Simulation summary

According to HSE06 hybrid DFT, SrCoO2F in P2_1/m, no. 11 has a net magnetization of 0.0 Bohr magnetons per atom.

At the r²SCAN+rVV10 level, SrHg2As2 in P-3m1, no. 164 shows a net magnetization of 0.0 Bohr magnetons per atom.

According to r2SCAN meta-GGA, Co3Si in P6_3/mmc, no. 194 has a largest atomic magnetic moment of 1.43 μ_B, a saturation magnetic polarisation Js of 1.09 T, an abs((N_↑ − N_↓)/(N_↑ + N_↓)) at EF of 28 % and a ferromagnetic stabilization energy relative to the lowest competing magnetic order of 15 meV per magnetic atom.

At the r²SCAN+DMFT at 600 K with U = 6.3 eV and a fixed double counting level, Fe6SiB in P2_1/m, no. 11 (u: 6.3, double counting: fixed, bands: r2scan, kelvin: 600) shows a minimum of the magnetic-ion character at the VBM and at the CBM (DMFT, 0 if gapless or if the gap is set by a wide band) of 0.00 %.

At the r²SCAN+rVV10 level, Mn5S8 in P-4, no. 81 shows an atomic volume of 19 Å³/atom.

According to r²SCAN+U+rVV10, FeGeF7 in C2221 has a calculated VBM–CBM gap of 3.1 eV.

According to r²SCAN+rVV10, CoSi2Bi in Pmmn, no. 59 has a net magnetization of 0.0 Bohr magnetons per atom.

At the r2SCAN meta-GGA level, Nb4B3C2 in Cmcm, no. 63 shows a density of 7.42 g cm⁻³, an energy relative to competing phases of -2 meV per atom, an E_coh of 7.38 eV/atom and a total density of states (TDOS) at EF of 0.18 per eV per atom.

According to r2SCAN meta-GGA, Ti12MnC6 in R-3, no. 148 has an E_form of -0.7 eV/atom.

At the r²SCANh level, Sr2Mn2NCl5 in P-42_1m, no. 113 shows a calculated VBM–CBM gap of 1.8 eV.

According to r2SCAN meta-GGA, Hf2SiO6 in P2/c, no. 13 has an E_form of -3.5 eV/atom.

At the r2SCAN meta-GGA level, rock-salt CaTe in Fm-3m (no spin) shows an atomic volume of 32 Å³/atom. As measured, CaTe (Fm-3m) has a volume of 31.93 Å³/atom (diffraction).

At the r²SCAN+rVV10 level, PbSnSe2 (10-14) in R-3m, no. 166 shows an E_surf of 0.3 J/m².

According to r2SCAN meta-GGA, the (2-1-13) surface of MnCr2VTe6 in R-3 has an E_surf of 0.4 J/m².

According to r²SCAN+U fit to orders, La5Ni3Fe3O18 in Cm, no. 8 has a θCW (fit to energies of magnetic configurations) of 781 K.

According to r2SCAN meta-GGA, Be3P2 (triberyllium diphosphide) in I4_1/acd, no. 142 has an energy relative to competing phases of -92 meV per atom.